Simulation summary

Zn2CaSb2 (P-3m1)
functional: PET-MAD-S 1.6 (machine-learned potential)
volume per atom: 25 Å³/atom
experimental value: volume 25.50 Å³/atom (diffraction)

trizinc diantimonide (Pn-3m), at 4.5 GPa
functional: r²SCAN
computed band gap: 0.0 eV

TaZrCN (P3m1), -1.5% biaxial strain in the (0001) plane
functional: LDA
DOS within ~0.2 eV of E_F: 0.237 states/eV per atom
Fermi-surface average of v_F: 5.325 10⁵ m/s

bismuth chromite (R32)
functional: PBEsol
c44: 50.74 GPa
largest local spin magnetic moment μ_spin: 2.385 Bohr magnetons
experimental value: BiCrO3 (monoclinic distorted perovskite, C2/c): ordered moment 2.55 μB (powder, for Cr, neutron diffraction)

CsI (Fm-3m), -3% biaxial strain in the (001) plane
functional: PBE
volume per atom: 58 Å³/atom
experimental value: unstrained CsI (Pm-3m): volume 47.62 Å³/atom (diffraction)

ordered FeSn0.25Si0.75 (R3), +0.5% uniaxial strain along [0001]
functional: SevenNet-0 (machine-learned potential)
volume per atom: 13 Å³/atom

Y3Fe4Al7 (Immm)
functional: PBE
E_form: -0.3 eV per atom

Ti3LaBa2O8 (P4/mmm)
functional: MACE-MPA-0 (machine-learned potential)
bulk elastic modulus: 140 GPa

B1 gallium monophosphide, at 1.5 GPa
functional: LDA
DOS within ~0.2 eV of E_F: 0.516 states/eV per atom
Fermi-surface average of v_F: 8.473 10⁵ m/s
relative enthalpy ΔH vs. the P63/mmc polymorph: -278.0 meV atom⁻¹

NbTaLu2O8 (P2), -2.25% uniaxial strain along [100]
functional: SCAN
computed band gap: 4.2 eV

Ni2Co4MoTa (Amm2), +0.8% biaxial strain in the (010) plane
functional: LDA
volume per atom: 11 Å³/atom

FeB-type PtY, +2.4% uniaxial strain along [001]
functional: rSCAN
DOS within ~0.2 eV of E_F: 0.598 states/eV per atom

ordered FeS0.5Se0.5 (P4/nmm)
functional: rev-vdW-DF2
remark: doubtful
computed band gap: 0.0 eV

ordered Sc0.25Ga0.75N (P-6m2), at 1.5 GPa
functional: PET-OMat-S (machine-learned potential)
volume per atom: 12 Å³/atom

Zn4Sc (I4/mmm)
functional: PBEsol
density ρ: 6.545 g/cc
mean nearest-neighbour distance: 2.475 Å
cell length a: 6.004 Å
length of lattice vector c: 4.315 Å
average nearest-neighbor distance at the 12-coordinate Zn site: 2.847 Å

ordered Ge0.25Si0.75O2 (P-4), +0.8% biaxial strain in the (001) plane
functional: PBEsol
cell length a: 5.010 Å
length of lattice vector c: 7.404 Å
density ρ: 2.546 g/cc
mean nearest-neighbour distance: 1.635 Å
min. O–1NN distance: 1.626 Å
maximum first-shell O–neighbour separation r_max: 1.736 Å

ilmenite-type cadmium metastannate, +0.8% uniaxial strain along [0001]
functional: PBEsol
volume per atom: 13 Å³/atom

AlLiZn (P4mm)
functional: PBEsol
remark: without LO-TO splitting
highest Γ-point phonon frequency: 348 cm^-1

Mn2CrSe3 (C2/m)
functional: MACE-MPA-0 (machine-learned potential)
lowest optical-branch frequency at the BZ center (negative for an imaginary mode): 51.51 cm^-1

boron monophosphide (P-6m2)
functional: GFN1-xTB (tight binding)
DOS within ~0.2 eV of E_F: 0.416 states/eV per atom
Fermi-surface average of v_F: 10.36 10⁵ m/s
energy relative to wurtzite: 1141 meV atom⁻¹

TiZrBa2O6 (Fm-3m), +2% biaxial strain in the (001) plane, other dimensions held
functional: PBEsol
strain-induced change in total energy: 13.12 meV atom⁻¹
avg. in-plane stress (+ = tension): 7.374 GPa

hexagonal-diamond germanium, +3.6% biaxial strain in the (10-10) plane
functional: PET-OMat-S (machine-learned potential)
lowest optical-branch frequency at the BZ center (negative for an imaginary mode): 57.62 cm^-1

L12 Ag3Mg (Pm-3m)
functional: EAM (force field)
VRH shear modulus G: 21.10 GPa
modulus of elasticity (Hill average): 58.42 GPa
c11: 96.67 GPa
c12: 78.31 GPa
c44: 36.44 GPa
Poisson's ratio (Voigt–Reuss–Hill average): 0.385

RuSi2 (Fm-3m), on the lattice of NiSi2
functional: PET-MAD-S 1.6 (machine-learned potential)
lowest optical-branch frequency at the BZ center (negative for an imaginary mode): 330.9 cm^-1